DFT results

compound  space group  case  method  remark  result  observed
Ba₃Sn₂O₇  P2/m  Na-on-Ba substitution (8-fold site), site fraction 1/6  r²SCAN  -  lattice constant a 4.177 Å; lattice constant b 4.053 Å; lattice constant c 10.96 Å; change in volume per atom -3.788 %  -
In₂Ga₂Al₃As₇  Cm  -  r²SCAN  -  theoretical widest gap near the Fermi level 0.742 eV; theoretical gap between filled and empty levels 0.742 eV  -
KNaLiNiO₂  I4̄m2  -  LDA+U  -  net magnetic moment 0.17 μB per atom  -
FeCo₇(112̄0) surface  P6̄m2  6.1 Å slab  PBEsol  -  surface energy 2.87 J/m²  -
Au₂Cu₃  R3̄m  -  EAM (force field)  -  shear modulus (Hill average) 36.03 GPa; Young's modulus (Hill average) 99.02 GPa; elastic constant C11 193.3 GPa; elastic constant C12 106.6 GPa; elastic constant C13 95.09 GPa; elastic constant C33 200.4 GPa  -
Sc₅HfZn₆  Cmmm  -  PBEsol  -  density of states within about 0.4 eV of the Fermi level 0.849 states/eV per atom; shear modulus (Hill average) 49.14 GPa; Young's modulus (Hill average) 124.7 GPa; Poisson's ratio (Hill average) 0.269; longitudinal speed of sound in a polycrystal 5.020 km/s; transverse speed of sound in a polycrystal 2.823 km/s  -
Cs₂Sr₂PAs  P4mm  neutral vacant Sr site, 24 atoms per supercell  HISS  -  theoretical widest gap near the Fermi level 1.134 eV; theoretical gap between filled and empty levels 0.000 eV; net spin moment of the cell 2 μB; largest spin moment on one atom 0.387 μB  -
RuNi₃Cu₂(112̄0) surface  P3m1  7.6 Å slab  PET-OMat-S (machine-learned potential)  -  surface energy 2.13 J/m²  -
Mg2Zn3Te5  I-4m2  (100) surface, 4.4 Å film  HSE12  -  theoretical smallest direct gap 3.549 eV  -
Ca₂Au₃Bi  P6/mmm  -  r2SCAN+SOC  doubtful  density of states within about 0.4 eV of the Fermi level 0.347 states/eV per atom  -
SrV₂O₆  C2/c  -  r²SCAN  -  volume 17.8 Å³ per atom  SrV2O6 (Pnma): volume 12.49 Å³/atom (diffraction)
Y4AsSe3  Pm-3m  Lu substituting for Y (next to 2 As and 4 Se), 1 in 16  PBEsol  -  substitution energy 0.40 eV  -
TiRuP(101̄0) surface  P6̄2m  21.5 Å slab  r²SCAN  -  density of states within about 0.2 eV of the Fermi level 0.677 states/eV per atom  -
Pt5In  P-62m  Ag substituting for Pt (next to 2 In and 10 Pt), 1 in 30  PBEsol  -  substitution energy 0.20 eV  -
Sr₂CdSb₂(010) surface  Cmc2₁  8.8 Å slab  PBEsol  -  electron affinity 2.44 eV  -
NaMg2AlSe4  I-42m  (100) surface, 15.7 Å film  BLYP+D3  -  electron affinity 3.42 eV  -
Y₃GaO  Pm3̄m  neutral Ga-on-Y antisite defect, pure-element reservoirs, 40-atom supercell  PET-OMAD-S (machine-learned potential)  -  formation energy 1.24 eV  -
Li₂PdI₆  -  Na-on-Li substitution in a sheet, site fraction 1/8  TM  -  ionization potential 6.26 eV  -
FeN₂  Pnnm  -  r²SCAN  doubtful: it relaxed to a cell whose proportions differ from the given one's by over 8%  bulk modulus 222 GPa  bulk modulus 344 GPa (powder X-ray diffraction in a diamond anvil cell)
BaCu₂O₂  I4₁/amd  Cs-on-Ba substitution, site fraction 1/6  HSE06  -  substitution energy 3.29 eV  -
UHg2  P6/mmm  (10-10) surface, 17.6 Å film  HSE06  -  work function 4.44 eV  -
TlAt  Fm3̄m  neutral vacant At site, in the thallium-rich limit, using a cell of 32 atoms  r²SCAN  doubtful  formation energy 1.29 eV  -
Ga₂Te₅  C2/m  -  rev-vdW-DF2  -  mean electron effective mass 0.40 electron masses  -
SrCa₂Nb₃O₉  P3̄m1  -  optPBE-vdW  -  formation energy -3.04 eV per atom  -